Calculations on a K_{Ca} center in CaAl2S4 in I422, tetragonal (1 in every 4 substituted) with optPBE-vdW yield a calculated widest DOS gap near the Fermi level EF of 3.544 eV and a calculated energy gap between occupied and unoccupied states of 0.000 eV. Experiment gives undoped CaAl2S4 (Fddd) a band gap of 4.83 eV (single crystal, 13 K, optical absorption).